Simulation summary

[WC] delta′-NbN (P63/mmc): density of states N(E) averaged over approximately EF ± 0.2 eV = 0.206 states/eV per atom, mean Fermi speed = 4.543 10⁵ m/s
[PET-OMat-S (machine-learned potential)] AgVTe2 (R-3m) (remark: not the ground state): G_VRH = 8.19 GPa, modulus of elasticity (Hill average) = 23.30 GPa, elastic modulus C11 = 57.25 GPa, elastic modulus C12 = 36.90 GPa, elastic modulus C13 = 51.89 GPa, elastic modulus C33 = 84.97 GPa
[DFT (PBE)] VW₂Mo₃C₆ (P3m1): cell volume per atom = 10.3 Å³/atom
[HSEsol] Ge9Si (R3m) (remark: doubtful: the step to a band edge, which was taken from another method's bands, may not hold here): calculated smallest direct gap = 0.841 eV
[DFT (PBE)] In₄Te₂SeS (Cm): lattice parameter along the a axis = 11.89 Å, b-axis length = 6.976 Å, cell length c = 8.352 Å, crystallographic density Dx = 5.512 g/cm^3, nearest-neighbor distance averaged over all atoms = 2.818 Å, conventional unit cell angle β = 134.1 °
[vdW-DF-C09] MoSi2-type Hf₂Cu: density of states N(E) averaged over approximately EF ± 0.2 eV = 0.518 states/eV per atom, mean Fermi speed = 4.078 10⁵ m/s
[MACE-MPA-0 (machine-learned potential)] Si2C (P3m1): cell volume per atom = 12.8 Å³/atom
[SevenNet-l3i5 (machine-learned potential)] Ga6PAs5 (P3m1): cell volume per atom = 23.2 Å³/atom
[MACE-MPA-0 (machine-learned potential)] Ge₂TiSnO₆ (P4mm) (remark: without LO-TO splitting): highest-frequency Γ mode without LO–TO splitting = 865 cm-1
[PET-OMAD-S (machine-learned potential)] cubic BaTiO₃: lowest q = 0 optical phonon frequency ν_opt (minus sign if imaginary) = -189.8 cm-1
[SCC-DFTB (tight binding)] hexagonal diamond Si: calculated band-gap energy = 1.26 eV; vs observed: band gap = 1.2 eV (4-layer polytype, optical transmission)
[DFT (PBEsol)] Ru₃Co₂Ni (P3̄m1): density of states N(E) averaged over approximately EF ± 0.2 eV = 1.314 states/eV per atom, degree of spin polarisation around EF = -4.53 %, largest atomic spin magnetic moment = 1.051 Bohr magnetons
[DFT-LDA] LiSbS₂ (C2/c), under uniaxial strain of +0.8% in the [010] direction (remark: doubtful): cell volume per atom = 19.3 Å³/atom
[GFN1-xTB (tight binding)] SnGeC₁₄ (P4̄m2) (remark: without LO-TO splitting): highest-frequency Γ mode without LO–TO splitting = 1299 cm-1
[SCAN] Sr2HfSnO6 (P4/mmm): calculated smallest direct gap = 3.372 eV
[DFT (PBEsol)] Ta₂Nb₂WC₅ (Imm2) (remark: doubtful: it includes the strain energy of another functional's geometry): formation energy per atom = -0.49 eV atom⁻¹
[DFT (PBEsol)] In₂GaAl₂P₅ (R3m): formation energy per atom = -0.37 eV atom⁻¹
[rSCAN] CaF2-type PtAl₂: cell volume per atom = 17.2 Å³/atom; vs observed: volume = 17.20 Å³/atom (diffraction)
[DFT (PBE)] AlIn₂GaO₆ (R3): formation energy per atom = -1.94 eV atom⁻¹
[PBE+D3] NaAlS₂ (I4₁/amd): CBM effective mass = 0.57 m_e
[DFT (PBE)] Sr₂Mn₃In₄Pb (P4̄m2): lattice parameter along the a axis = 4.608 Å, cell length c = 12.60 Å
[PET-OMAD-S (machine-learned potential)] NbO2 (I41/amd), -0.5% biaxial strain in the (110) plane: cell volume per atom = 11.6 Å³/atom; vs observed: unstrained NbO2 (I41/a): volume = 11.72 Å³/atom (diffraction)
[DFT (PBEsol)] FeVO4 (Cmcm): largest atomic spin magnetic moment = 3.785 Bohr magnetons; vs observed: FeVO4 (P-1): ordered moment = 4.51 μB (for Fe, the largest of three sites, along the ellipse's major axis, at 2 K, by neutron diffraction)
[DFT (PBEsol)] rock-salt ScS: cell volume per atom = 17.0 Å³/atom; vs observed: volume = 17.23 Å³/atom (diffraction)
[PBE+D4] InAl₃Sb₂As₂ (Amm2), at the lattice parameters of GaAl₃Sb₂As₂: calculated smallest direct gap = 0.470 eV
[MACE-MPA-0 (machine-learned potential)] BaPd₂Bi₂ (P4/mmm) (remark: doubtful: it relaxed to a cell whose proportions differ from the given one's by over 8%): elastic modulus C44 = 17.25 GPa, Hill-averaged Poisson ratio = 0.292, polycrystalline longitudinal elastic wave velocity vl = 2.497 km/s, aggregate shear-wave velocity VS = 1.354 km/s, θD^el = 147.1 K
[r2SCAN+D3(BJ)] Zn₂SnGeN₄ (Pc), at 7.5 GPa: cell volume per atom = 11.8 Å³/atom
[HSE06@PBE] SnSi3O8 (P3m1): calculated band-gap energy = 5.16 eV
[DFT (PBEsol)] Ge2CO6 (C2): lattice parameter along the a axis = 7.688 Å, b-axis length = 4.941 Å, cell length c = 5.276 Å, crystallographic density Dx = 4.197 g/cm^3, nearest-neighbor distance averaged over all atoms = 1.547 Å, conventional unit cell angle β = 90.23 °
[DFT (PBEsol)] zinc-blende CdS, +2% uniaxial deformation along [001], cell otherwise fixed (remark: doubtful): orientationally averaged electronic relative permittivity εr,∞ = 6.536, static refractive index n(0) averaged over directions = 2.557; vs observed: unstrained CdS (hawleyite, F-43m): refractive index = 2.5 (at 589 nm); unstrained CdS (zincblende, F-43m): electronic permittivity = 5.27
[DFT (r2SCAN)] GeSb₂Te₄, nanosheet: calculated smallest direct gap = 0.919 eV
[DFT-LDA] Mn₂Sb (P4/nmm), [001], [110] shear strain component = +2.25% (remark: not the ground state): net magnetization = 1.53 Bohr magnetons per atom; vs observed: unstrained Mn2Sb (P4/nmm): saturation moment per atom = 0.633 μB